When HfVMo2N2 (Amm2) (on the lattice of TiVMo2N2) is calculated with HSE06, the theoretical E_gap is 0.00 eV. We ran PET-OMat-S (machine-learned potential) on orthorhombic AuIn2 (Pnma) (+1.6% isotropic strain within the (100) plane) and found that its volume per atom is 23.8 A^3/atom. Experimentally, unstrained AuIn2 (Fm-3m) has a volume of 22.91 Å³/atom (diffraction). We ran HSE06 on orthorhombic TiPd martensite (+1% strain along [001], no Poisson relaxation) and found that its near-Fermi-level density of states (DOS, window half-width ≈ 0.2 eV) is 0.778 states/eV per atom, its average vF is 3.892 10⁵ m/s, its strain energy is 1.227 meV per atom and its uniaxial stress (tension positive) is 2.604 GPa. We ran TPSSh on tetragonal MgAg2SnSe4 (I-42m) (+1.5% isotropic strain within the (110) plane) and found that its theoretical direct band gap is 0.819 eV. We ran r2SCAN+rVV10 on GeBrF3 (Cmc21) (at 3 GPa) and found that its electron effective mass m* is 0.50 mₑ. We ran LDA on orthorhombic Fe3Ni (Immm) (under an applied pressure of 2 GPa) and found that its near-Fermi-level density of states (DOS, window half-width ≈ 0.2 eV) is 1.170 states/eV per atom, its average vF is 2.443 10⁵ m/s, its spin polarization near EF is -40.34 % and its maximum atom-resolved spin moment is 2.499 μB. We ran r2SCAN+rVV10 on tetragonal PbHgSe2 (P4/mmm) (remark: doubtful: it includes the strain energy of another functional's geometry) and found that its E_form is -0.13 eV/atom. We ran PBEsol on TaWCo6 (Pmm2) (-2% biaxial strain in the (001) plane) and found that its near-Fermi-level density of states (DOS, window half-width ≈ 0.2 eV) is 0.964 states/eV per atom, its spin polarization near EF is -4.21 %, its maximum atom-resolved spin moment is 0.556 μB, its strain energy is 14.72 meV per atom and its average in-plane stress (σxx + σyy)/2 (tensile > 0) is -10.37 GPa. We ran r2SCAN on monoclinic K2Al2Se3S (Pm) and found that its onset energy of strong light absorption (abs. coeff. 10/μm) is 4.380 eV, its spectral reflectance at 589 nm is 11.72 %, its refractive index at 589 nm is 2.041, its imaginary part of the refractive index at 589 nm is 0.000, its refractive index at 193 nm is 2.611 and its imaginary part of the refractive index at 193 nm is 1.416. When C4H9NO4Se (Pc) (+1.6% biaxial strain in the (001) plane) is calculated with r2SCAN+D3(BJ) (remark: doubtful: the cell may not be fully relaxed), the electron effective mass m* is 2.36 mₑ. When orthorhombic NiCo2Ge2 (Pmma) is calculated with WC, the near-Fermi-level density of states (DOS, window half-width ≈ 0.2 eV) is 0.687 states/eV per atom. When trigonal RbCuScF6 (P312) is calculated with MS-B86bl, the magnetization M is 0.11 μ_B/atom. When monoclinic C26H16Se2 (P21/c) is calculated with vdW-DF2 (remark: doubtful: it includes the strain energy of another functional's geometry), the E_form is 0.00 eV/atom. We ran r2SCAN on orthorhombic MnCoSi (Pnma) ([010] axis strained uniaxially by +1%) and found that its near-Fermi-level density of states (DOS, window half-width ≈ 0.4 eV) is 0.308 states/eV per atom, its spin polarization near EF is -3.48 %, its maximum atom-resolved spin moment is 3.435 μB, its strain energy is 0.697 meV per atom and its uniaxial stress (tension positive) is 1.980 GPa. Measurements on unstrained MnCoSi (TiNiSi type, Pnma) find an ordered moment of 3 μB (for Mn, approximate). We ran vdW-DF3-opt2 on Sn4GeSi3 (P3m1) and found that its theoretical E_gap is 0.00 eV. We ran r2SCAN on hexagonal CsScTe2 (P63/mmc) and found that its E_form is -1.48 eV/atom. We ran PBEsol on monoclinic CuWS4 (P2/c) (under an applied pressure of 4 GPa) and found that its near-Fermi-level density of states (DOS, window half-width ≈ 0.4 eV) is 0.502 states/eV per atom. When hexagonal Cu6CoNi (P-6m2) is calculated with v2-sregTM, the magnetization M is 0.20 μ_B/atom. We ran PBEsol on orthorhombic W2Mo5Co (Pmmm) and found that its magnetization M is 0.19 μ_B/atom. When orthorhombic UAu2 (Cmmm) is calculated with LDA, the volume per atom is 19.0 A^3/atom. Experiment gives UAu2 (P-3m1) a volume of 20.30 Å³/atom (diffraction). When orthorhombic Ta3VCo2 (Fmm2) ([001] axis strained uniaxially by +1.5%) is calculated with MACE-MPA-0 (machine-learned potential), the volume per atom is 15.1 A^3/atom. We ran r2SCAN+rVV10 on orthorhombic Sr4AuCd3 (Pmm2) and found that its near-Fermi-level density of states (DOS, window half-width ≈ 0.2 eV) is 0.797 states/eV per atom. When CrPt4CoP (P4/mmm) is calculated with PBEsol (remark: doubtful), the magnetization M is 0.30 μ_B/atom. When rhombohedral RaMoF6 (R-3m) (-1% isotropic strain within the (11-20) plane) is calculated with mBEEF, the theoretical E_gap is 0.78 eV.